Formula	Symmetry	Case	Method	Remark	Result	measured
SnBiSbTe$_4$	-	2D slab, +1% uniaxial strain in its plane, at right angles to a shortest lattice vector	DFT-PBE	-	energy relative to the unstrained structure 0.500 meV atom⁻¹; σ$_{2D}$ (uniaxial, tensile positive) 0.689 N/m	-
hexagonal SiO$_2$	P6$_2$22	-	PBEsol+D3	-	E$_f$ -2.81 eV atom⁻¹	SiO2 (alpha quartz, P3121): formation enthalpy = -910.7 kJ/mol (single crystal, 298.15 K)
hexagonal TiNbN$_2$	P$\bar{6}$m2	-	DFT-PBEsol	-	E$_f$ -1.51 eV atom⁻¹	-
orthorhombic Mn$_2$Fe$_2$N	Cmmm	-	DFT-PBE	-	E$_f$ -0.06 eV atom⁻¹	-
tetragonal Zn$_2$STe	P$\bar{4}$m2	-3% biaxial strain in the (001) plane, other dimensions held	DFT-PBE	-	lowest optical phonon frequency at Γ (imaginary shown as negative) 65.94 cm-1	-
orthorhombic SiGe	Ama2	+4.5% shear strain between [001] and [010]	PBE0	-	calculated VBM–CBM gap 1.42 eV	Si0.5Ge0.5 (alloy, amorphous): optical gap = 1.43 eV (film, hydrogenated a-Si,Ge:H, about 50 at.% Ge, magnetron sputtered, Tauc plot)
hexagonal VSe	P6$_3$mc	-	DFT-PBEsol	-	E$_f$ -0.18 eV atom⁻¹	-
orthorhombic CuInPCl	I2$_1$2$_1$2$_1$	+2% biaxial strain in the (001) plane	DFT-PBEsol	-	lattice parameter a 5.794 angstrom; unit-cell parameter b 6.062 angstrom; density ρ 4.451 g/cm3; ⟨d$_{NN}$⟩ 2.353 angstrom; shortest P–X distance (X in the first shell) 2.212 angstrom; first-shell P bond distance (max.) 2.484 angstrom	-
ZrTi2MoSi8	C222	-3.6% uniaxial strain along [001], other dimensions held	PW91	-	density of states N(E) averaged over approximately E$_F$ ± 0.4 eV 0.349 states/eV per atom	-
TiHfCN	P4/mmm	+2.25% biaxial strain in the (001) plane	WC	-	density of states N(E) averaged over approximately E$_F$ ± 0.2 eV 0.295 states/eV per atom; average band velocity magnitude at E$_F$ 6.673 10⁵ m/s; energy relative to the unstrained structure 21.21 meV atom⁻¹; average in-plane normal stress (+ tensile, − compressive) 13.60 GPa	-
monoclinic SnSi$_2$O$_6$	C2	at 16 GPa	DFT (LDA)	-	first-shell O bond distance (max.) 1.652 angstrom; change in cell volume -26.75 %	-
rhombohedral Mg$_5$SeTe$_4$	R3m	-	MACE-MPA-0 (machine-learned potential)	-	lowest optical phonon frequency at Γ (imaginary shown as negative) 25.15 cm-1	-
CaZnTi2O6	P4/mmm	-	MACE-MPA-0 (machine-learned potential)	-	mean atomic volume 11.5 Å^3/atom	-
orthorhombic PdNi$_3$GeSi	Pmma	-	WC	-	density of states N(E) averaged over approximately E$_F$ ± 0.4 eV 0.578 states/eV per atom	-
hexagonal Pd$_6$Ge$_2$Si	P$\bar{6}$	-	DFT-PBEsol	without LO-TO splitting	highest Γ-point phonon frequency 328 cm-1	-
cubic CsAlO$_2$	Fd$\bar{3}$m	-1% biaxial strain in the (001) plane	DFT-PBE	-	energy relative to the unstrained structure 1.014 meV atom⁻¹; average in-plane normal stress (+ tensile, − compressive) -0.959 GPa	-
rhombohedral ZrTi$_2$Hf$_2$N$_5$	R3m	-	DFT-PBEsol	-	E$_f$ -1.94 eV atom⁻¹	-
tetragonal Bi	P4/nmm	at 0.5 GPa	DFT-PBEsol	-	mean atomic volume 32.9 Å^3/atom	Bi (R-3m) at ambient pressure: volume = 35.38 Å³/atom (diffraction)
hexagonal CrNiSb	P$\bar{6}$2m	-0.5% biaxial strain in the (0001) plane	DFT-PBEsol	-	density of states N(E) averaged over approximately E$_F$ ± 0.2 eV 0.478 states/eV per atom; spin polarization P close to the Fermi level 14.09 %; largest single-site spin moment (m$_{max}$) 3.067 μB; energy relative to the unstrained structure 0.424 meV atom⁻¹; average in-plane normal stress (+ tensile, − compressive) -0.672 GPa	-
tetragonal NbGeSb	P4/nmm	+3% uniaxial strain along [110], other dimensions held	AM05	-	calculated VBM–CBM gap 0.00 eV	-
cubic CoFe	Pm$\bar{3}$m	+1% uniaxial strain along [111]	rSCAN	-	mean atomic volume 11.4 Å^3/atom	unstrained CoFe (Pm-3m): volume = 11.66 Å³/atom (diffraction)
cubic BaTiO$_3$	Pm$\bar{3}$m	started as Pmmm	hybrid DFT (HSE06)	-	calculated VBM–CBM gap 3.03 eV	band gap = 3.41 eV (thermal gap from high-temperature equilibrium conductivity (above 600 C), conductivity minimum vs PO2)
tetragonal YScInN$_3$	I4mm	+1.5% biaxial strain in the (110) plane	DFT-PBE	doubtful	hole conductivity effective mass (directional harmonic mean) 0.378 mₑ	-
monoclinic La$_4$PdNiO$_8$	C2/m	at 1.5 GPa	DFT-PBE	not the ground state	magnetic moment 0.11 μ_B/atom	-
rhombohedral CrTaC$_2$	R$\bar{3}$m	spins alternating (11-20) planes	DFT-PBEsol	-	mean atomic volume 9.8 Å^3/atom	-
hexagonal AuMg$_3$	P$\bar{6}$m2	-	DFT-PBEsol	-	density ρ 5.483 g/cm3; ⟨d$_{NN}$⟩ 2.866 angstrom; lattice parameter a 3.187 angstrom; cell parameter along the c axis 9.294 angstrom; average of the 12 shortest interatomic distances from the Mg site 3.112 angstrom	-
tetragonal Sr$_2$CoVO$_6$	P4/mmm	-	DFT-PBEsol	-	mean atomic volume 10.9 Å^3/atom	-
SnGeO4	Pmn21	+4.5% uniaxial strain along [100]	DFT (LDA)	-	hole conductivity effective mass (directional harmonic mean) 1.441 mₑ	-
monoclinic Li$_4$Co$_3$OF$_8$	Cm	-2% biaxial strain in the (100) plane	WC	-	largest single-site spin moment (m$_{max}$) 2.661 μB	-
beta-GaS	-	+1.6% biaxial strain in the (0001) plane	PBE+D3(BJ)	-	energy relative to the unstrained structure 4.130 meV atom⁻¹; average in-plane normal stress (+ tensile, − compressive) 2.026 GPa	-
MoRe	R-3m	-	PW91	doubtful: it includes the strain energy of another functional's geometry	E$_f$ 0.21 eV atom⁻¹	-
orthorhombic Ga$_4$P$_3$As	Amm2	+2.25% uniaxial strain along [100], other dimensions held	DFT-PBEsol	-	lowest optical phonon frequency at Γ (imaginary shown as negative) 67.64 cm-1	-